Calculated properties

KBe₂BO₃F₂ in R32, no. 155; r2SCAN+rVV10; calculated largest Eg near the Fermi energy 6.697 eV; calculated energy gap between occupied and unoccupied states 6.697 eV; vs expt.: optical gap = 9.7 eV (7 K, lowest)
CoCu₃ in R3̄m, no. 166, (112̄0) slab, film 7.5 angstroms in thickness; MACE-MPA-0 (machine-learned potential); γ_surf 1.71 J/m²
C54 titanium disilicide in Fddd, no. 70, (001) slab, film 4.3 angstroms in thickness; GGA-PBEsol; γ_surf 2.07 J/m²
Al4SiO8 in C2/m, (001) surface, 22.3 Å film; LDA; CBM depth below vacuum 4.41 eV
chalcopyrite lithium indium diselenide in I4̄2d, no. 122; GGA-PBEsol; average volume per atom 25.8 Å³ per atom
TiW in Cmmm, (010) surface, 9.0 Å film; r²SCAN; work function Φ 4.70 eV
Cu₂InAlO₄ in C2/m, no. 12, neutral V_O defect (next to 2 Al, 1 Cu and 1 In), (001) biaxial strain ε = -0.5% (indexed on the ordered crystal's axes), 32 atoms per cell, elemental reference states; r²SCAN (remark: doubtful: it includes the strain energy of another functional's geometry); energy of formation 4.33 eV
Nb₂BP in P6₃/mmc, no. 194; GGA-PBE; lattice parameter a 3.339 Å; cell parameter along the c axis 11.72 Å; volumetric mass density 6.678 g/cm3; average nearest-neighbor distance 2.359 Å; min. internuclear distance 2.290 Å
scheelite-type YAsO4 in I41/a, (001) surface, 5.6 Å film; r²SCAN; γ_surf 0.91 J/m²
RuNiSi₄ in P4/mmm, no. 123, (101) slab, film 9.5 angstroms in thickness; r²SCAN (remark: doubtful: it includes the strain energy of another functional's geometry); γ_surf 1.31 J/m²
TaS2 in R-3m, sheet, 1 layer; optB88-vdW (remark: doubtful: it includes the strain energy of another functional's geometry); cleaving energy 0.39 J/m²
bcc indium, (110) slab, film 13.1 angstroms in thickness; GGA-PBEsol (remark: doubtful); average nearest-neighbor distance 3.204 Å; film thickness t from the outermost nuclear positions 10.47 Å; min. internuclear distance 3.201 Å